Within r2SCAN meta-GGA, FeCo2Ge4 [#12] is found to have a nearest-neighbour bond length d(Co–Ge) of 2.26 Å and a nearest-neighbour bond length d(Fe–Ge) of 2.33 Å. Within r2SCAN meta-GGA, Zr10MoBi5 [#97] is found to have an ε_2^inter(0.5 eV) of 66, an ε_2^inter(0.75 eV) of 49, an ε_2^inter(1 eV) of 38, an ε_2^inter(1.25 eV) of 28, an ε_2^inter(1.5 eV) of 23 and an ε_2^inter(2 eV) of 19. Within r2SCAN meta-GGA, Zr3ZnIn [#11] is found to have a L* of 77, a CIE 1976 a* coordinate of 0.00, a b* of 1 and a chroma in the CIE L*a*b* colour space of 2. Within r2SCAN+rVV10, Y6AuSb2 [#189] is found to have an E_form of -0.89 eV/atom. Within r2SCAN meta-GGA, Na2B2Se7 [#15] is found to have an elastic stiffness C44 of 5.1 GPa, an elastic stiffness C55 of 18.6 GPa, an elastic stiffness C66 of 8.6 GPa, an elastic stiffness C15 of 9.1 GPa, an elastic stiffness C25 of 0.1 GPa and an elastic stiffness C35 of 8.2 GPa. K2ReO4 [#12] was studied in r2SCAN meta-GGA, where its 3p orbital population per K atom (occupied states) equals 6.0, its VBM-referenced center of mass of the occupied K 3p partial DOS equals -14.27 eV, its 5d orbital population per Re atom (occupied states) equals 4.1, its VBM-referenced center of mass of the occupied Re 5d partial DOS equals -6.73 eV, its 2p orbital population per O atom (occupied states) equals 4.9 and its VBM-referenced center of mass of the occupied O 2p partial DOS equals -5.00 eV. Within r2SCAN+rVV10, CsMo3Te3 [#176] (remark: metallic, and in good metals electrons carry most of the heat) is found to have a ratio of bulk to shear moduli (K/G) of 1.72, a longitudinal speed of sound of 2.93 km s⁻¹, a v_t of 1.68 km s⁻¹, a mean sound speed of 1.86 km s⁻¹, a Debye temp. of 180 K and a minimum phonon thermal conductivity of 0.37 W/(m K). HfV2O6 [#8] was studied in r2SCAN+U, where its max. atomic-sphere spin moment m_s equals 0.76 Bohr magnetons. Within r2SCAN + SOC, CoRhGa2 [#123] is found to have a m_orb(Co) for M ∥ c of 0.047 Bohr magnetons and a Co orbital magnetic moment (spin quantization axis along a) of 0.047 Bohr magnetons. Within r2SCAN meta-GGA, V4Ru5Cu [P4/mmm] is found to have a 3d orbital population per V atom (occupied states) of 3.8, a centroid of the occupied V 3d PDOS (E_F = 0) of -2.86 eV, a 4d orbital population per Ru atom (occupied states) of 7.3, a centroid of the occupied Ru 4d PDOS (E_F = 0) of -3.36 eV, a 3d orbital population per Cu atom (occupied states) of 9.7 and a centroid of the occupied Cu 3d PDOS (E_F = 0) of -2.82 eV. Within r2SCAN meta-GGA, YRuGeSi [#11] is found to have an Y 4d PDOS at E_F (states/eV/Y atom) of 0.49, a Ru 4d PDOS at E_F (states/eV/Ru atom) of 0.37, a Ge 4s PDOS at E_F (states/eV/Ge atom) of 0.024, a Ge 4p PDOS at E_F (states/eV/Ge atom) of 0.18 and a Si 3p PDOS at E_F (states/eV/Si atom) of 0.16. Within r2SCAN meta-GGA, Zr4MnNiP2 [Pm] is found to have a main component V_zz of the EFG tensor at Mn of 3.51 ×10²¹ V/m², a quadrupole asymmetry parameter for manganese of 0.63, a Mn quadrupolar coupling magnitude of 28.0 MHz, a frequency of the uppermost Mn NQR line of 7.87 MHz, a main component V_zz of the EFG tensor at Ni of 2.19 ×10²¹ V/m² and a quadrupole asymmetry parameter for nickel of 0.48. Ti4CrCo10Ge5 [#166] was studied in r2SCAN meta-GGA, where its cell volume per atom equals 12.1 Å^3/atom. Ag2AuSnSe4 [I-42m] was studied in r2SCAN+rVV10, where its 5p orbital population per Sn atom (occupied states) equals 2.0, its 4p orbital population per Se atom (occupied states) equals 4.6 and its centroid of the occupied Se 4p PDOS (E_F = 0) equals -3.09 eV. Ta13W3 [#38] was studied in r2SCAN meta-GGA, where its spectral width of the indefinite-permittivity range equals 0.00 eV and its average interband contribution to Im(ε) in the 800–2500 nm range equals 17. Within r2SCAN meta-GGA, Y13Mg2 [P-1] is found to have an average Bader volume per Y atom of 31.5 Å^3 and an average Bader volume per Mg atom of 35.6 Å^3. K2Gd4Cu4S9 [#12] was studied in r2SCAN meta-GGA, where its m*_h,b equals 0.80 m₀, its hole eff. mass (2° from a) equals 1.4 m₀ and its hole effective mass at 2° from the c* axis equals 4.7 m₀. Within r2SCAN meta-GGA, Y6Mg23As [Fm-3m] is found to have a theoretical bandgap energy of 0.00 eV. Within r2SCAN+U, Ruddlesden–Popper Sr2LaMn2O7 is found to have a reflectance trough wavelength of 510 nm and a R at the reflectance dip of 10 %. YAuGa6 [P4/mmm] was studied in r2SCAN meta-GGA, where its reflectivity at 450 nm equals 64 %, its reflectivity at 550 nm equals 61 %, its reflectivity at 633 nm equals 63 % and its reflectivity at 650 nm equals 63 %. Na4InIr3S8 [#166] was studied in r2SCAN meta-GGA, where its energy separation between the two highest valence bands equals 0.00 eV. NaCu2NpCl8 [#2] was studied in r2SCAN+rVV10, where its cell volume per atom equals 25.0 Å^3/atom. LaMo2O6 [#4] was studied in r2SCAN+U, where its elastic stiffness C46 equals 19.2 GPa. Within r2SCAN meta-GGA, Ag2PO4 [P21/m] is found to have an average Bader volume per Ag atom of 19.4 Å^3, an average Bader volume per P atom of 2.8 Å^3 and an average Bader volume per O atom of 14.9 Å^3. SrPt2Ga [#166] was studied in r2SCAN meta-GGA, where its elastic shear modulus equals 52.7 GPa, its modulus of elasticity equals 138 GPa, its Poisson coefficient equals 0.31, its ρ_calc equals 11.9 g/cm³, its bulk modulus (K) equals 121 GPa and its universal elastic anisotropy index equals 0.23. PbCuF6 [#2] was studied in HSE06 hybrid DFT, where its maximum magnitude of the atomic-sphere moment μ(Cu) equals 0.84 Bohr magnetons. Hf4GaSb [#124] was studied in r2SCAN meta-GGA, where its 5d orbital population per Hf atom (occupied states) equals 3.1, its centroid of the occupied Hf 5d PDOS (E_F = 0) equals -1.60 eV, its 4s orbital population per Ga atom (occupied states) equals 1.0, its centroid of the occupied Ga 4s PDOS (E_F = 0) equals -6.84 eV, its 4p orbital population per Ga atom (occupied states) equals 2.5 and its centroid of the occupied Ga 4p PDOS (E_F = 0) equals -2.61 eV. In the lab, C2H14N2Nd2O16S4 (P21/c) shows a volume of 10.31 Å³/atom (293 K, diffraction). Within r2SCAN+rVV10, C2H14N2Nd2O16S4 [#14] is found to have a cell volume per atom of 10.2 Å^3/atom. GdBiO3 [#148] was studied in r2SCAN meta-GGA, where its Bi quadrupolar coupling magnitude equals 436 MHz, its frequency of the uppermost Bi NQR line equals 72.6 MHz, its main component V_zz of the EFG tensor at O equals 4.36 ×10²¹ V/m², its quadrupole asymmetry parameter for oxygen equals 0.64, its O quadrupolar coupling magnitude equals 2.70 MHz and its frequency of the uppermost O NQR line equals 0.758 MHz. BaC2O4 [P-1] was studied in r2SCAN meta-GGA, where its main component V_zz of the EFG tensor at Ba equals 9.90 ×10²¹ V/m², its quadrupole asymmetry parameter for barium equals 0.24, its Ba quadrupolar coupling magnitude equals 56.5 MHz and its frequency of the uppermost Ba NQR line equals 28.5 MHz. K2NaV3F12 [#148] was studied in r2SCAN+U shifted to the HSE06 gap, where its energy at which direct absorption first reaches 1 per micrometre equals 3.23 eV, its theoretical absorption edge offset above E_g equals 0.00 eV, its energy at which direct absorption first reaches 10 per micrometre equals 3.26 eV, its direct optical absorption coefficient α at λ = 589 nm equals 0.00 per μm and its ideal solar cell efficiency for a 0.5 μm thick absorber with direct absorption only equals 1.4 %. La2PtCuGe4 [#38] was studied in r2SCAN meta-GGA, where its unscreened Drude ħω_p equals 3.24 eV, its minimum unscreened plasma energy over polarizations equals 2.57 eV, its first (lowest) plasmon energy equals 14.33 eV, its opaque-surface solar absorptance α_sol equals 43 %, its visible transmittance T_vis at a film thickness of 10 nm equals 26 % and its spectral width of the indefinite-permittivity range equals 0.00 eV.